Calculated properties

According to DSH, BiGaO3 (Pcca) has a computed widest gap near the Fermi level of 3.845 eV and a computed gap between filled and empty levels of 3.845 eV.

According to r²SCAN+D4, ordered Cd0.5Zn0.5I2 (No. 115) has a computed widest gap near the Fermi level of 2.714 eV and a computed gap between filled and empty levels of 2.714 eV.

According to LDA+U, a Fe-for-Mg substitution in lithium niobate-type magnesium titanium trioxide (substitution level 1/8) (remark: doubtful) has a computed widest gap near the Fermi level of 2.312 eV. Experiment gives undoped MgTiO3 (geikielite, R-3) a band gap of 3.7 eV.

At the r²SCAN0 level, Sn4GeS4Se6 (P3m1) shows a computed widest gap near the Fermi level of 1.576 eV and a computed gap between filled and empty levels of 1.576 eV.

At the DFT-HSE06 level, a Ba-for-Rb substitution in AgCsRbSb (No. 11) (substitution level 1/8) shows a computed widest gap near the Fermi level of 1.557 eV and a computed gap between filled and empty levels of 0.000 eV.

At the DFT-HSE06 level, a Ga-for-Mg substitution (next to 3 S and 1 Te) in MgS2Te2Zn3 (No. 156) (substitution level 1/6) shows a computed widest gap near the Fermi level of 0.694 eV and a computed gap between filled and empty levels of 0.000 eV.

According to DFT-HSE06, a neutral Te vacancy defect (site 3 of 3) in Cd2Hg2STe3 (No. 1) (32-atom supercell) has a computed widest gap near the Fermi level of 1.299 eV and a computed gap between filled and empty levels of 1.299 eV.

At the DD-RSH-CAM level, an Au-for-Zn substitution (site 1 of 2) in willemite (zinc orthosilicate) (substitution level 1/12) (remark: doubtful) shows a computed widest gap near the Fermi level of 4.210 eV. When undoped Zn2SiO4 (willemite, R-3) is measured, the band gap is 5.4 eV.

According to DFT-r2SCAN, O substituting for N in Zn3WN4 (I-42m) (1 in 16) has a computed widest gap near the Fermi level of 2.390 eV and a computed gap between filled and empty levels of 0.000 eV. Measurements on undoped Zn3WN4 (Pmn21) find a band gap of 4.0 eV (powder, diffuse reflectance).

According to DFT-r2SCAN, Au2Ba4O8Sr (No. 139) has a computed widest gap near the Fermi level of 1.589 eV and a computed gap between filled and empty levels of 1.589 eV.

At the DFT-HSE06 level, a Zn-for-Li substitution (next to 1 As, 3 Li and 2 Sb) in AsCs2Li4Sb (No. 25) (substitution level 1/16) shows a computed widest gap near the Fermi level of 0.710 eV, a computed gap between filled and empty levels of 0.172 eV, a net spin moment of the cell of 1 μB and a largest spin moment on one atom of 0.153 μB.

At the DFT-HSE06 level, Y substituting for Sr in SrO2 (Cmcm) (1 in 12) shows a computed widest gap near the Fermi level of 3.037 eV, a computed gap between filled and empty levels of 3.037 eV, a net spin moment of the cell of 1 μB and a largest spin moment on one atom of 0.501 μB.